Computed values

Formula  Symmetry  Case  Functional  Remark  Formation enthalpy [eV/atom]  experiment
titanium orthosilicate  F4̄3m  -  GGA-PBE  -  -2.92  -
Na₆CS  P6̄m2  -  GGA-PBEsol  -  0.15  -
germanium carbide  P6̄m2  -  r2SCAN+D3(BJ)  -  1.62  -
Co₂HfSi₂  I4/mmm  -  GGA-PBE  doubtful: it includes the strain energy of another functional's geometry  -0.73  -
HgCdC₂O₆  R3̄  -  MACE-MPA-0 (machine-learned potential)  -  -1.31  -
Nb3N2  R-3m  -  SevenNet-l3i5 (machine-learned potential)  -  -0.81  -
rock salt sodium hydride  -  -  GGA-PBEsol  -  -0.22  formation enthalpy -56 kJ/mol, or -0.29 eV/atom (298 K, calorimetry)
B2 TiCu  Pm-3m  started as P4/mmm  GGA-PBE  -  -0.05  TiCu (P4/nmm): formation enthalpy -22.2 kJ/mol (powder, calorimetry)
TaWNi₃Cu  R3m  -  MACE-MPA-0 (machine-learned potential)  -  -0.03  -
Ga4AsSb3  Amm2  -  PBE+D3(BJ)  -  -0.15  -
Pd₃Cu₃Sn₂  R3m  -  GGA-PBEsol  -  -0.26  -
Mg₃PtSe₂Te₂  Pmmm  -  MS2  -  -0.67  -
Re2PtGa  Pmmm  -  r²SCAN  doubtful: it includes the strain energy of another functional's geometry  0.13  -
PbSi  I4̄m2  -  GGA-PBE  -  0.56  -
TiTaAl₄  Amm2  -  LDA  doubtful: it includes the strain energy of another functional's geometry  -0.29  -
Al₂SbBi  P4mm  -  LDA  -  0.06  -